First-principles data

DFT-PBE predicts that Mg₄Ag₇Ga₅ (#215) has a heat of formation of -0.12 eV/atom.
DFT-r2SCAN predicts that Na4Te2(CO3) (P-6m2) has a heat of formation of -1.43 eV/atom.
DFT-HSE06 gives Li₄Ca₃V₂N₆ (#12) a calculated lowest direct bandgap of 1.33 eV.
r2SCAN+U+rVV10 predicts that Ba₃Sr₄V₂O₁₁ (#139) has a volume of 15.6 Å³ per atom.
r2SCAN+U gives K2Tl2V2O7 (C2/m) a crystal density of 5.05 g/cm^3 and a ΔE vs. competing phases of 20 meV per atom.
DFT-r2SCAN predicts that NaRh₆AlSi₃ (#187) has a modulus of rigidity of 69 GPa and a tensile modulus of 184 GPa.
r2SCAN+U gives Ca2CrSbO6 (P21/c) a highest magnetic moment on any atom of 2.44 μ_B, a magnetization of 0.30 T and an energy change from FM to the most stable non-FM ordering of 2 meV per magnetic atom. Experiment gives Ca2CrSbO6 (P21/c) an ordered moment of 2.6 μB (for Cr, low-temperature neutron powder diffraction) and a saturation moment per atom of 0.236 μB (powder, 5 K, magnetometry).
DFT-HSE06 predicts that lithium magnesium nitride (#216) has a calculated Eg of 3.54 eV. When LiMgN (alloy, Fm-3m) is measured, the band gap is 3.3 eV.
r2SCAN+D3 predicts that copper selenophosphate (#31) has a heat of formation of -0.19 eV/atom.
r2SCAN+rVV10 predicts that SrEuZr₂O₆ (#155) has a heat of formation of -3.63 eV/atom.
r2SCAN+rVV10 predicts that NiTaTe (#11) has a calculated Eg of 0.00 eV.
DFT-r2SCAN gives RbSrCd₄ (#51) a crystal density of 5.53 g/cm^3, a cohesive energy of 1.32 eV/atom and a DOS at EF of 0.58 per eV per atom.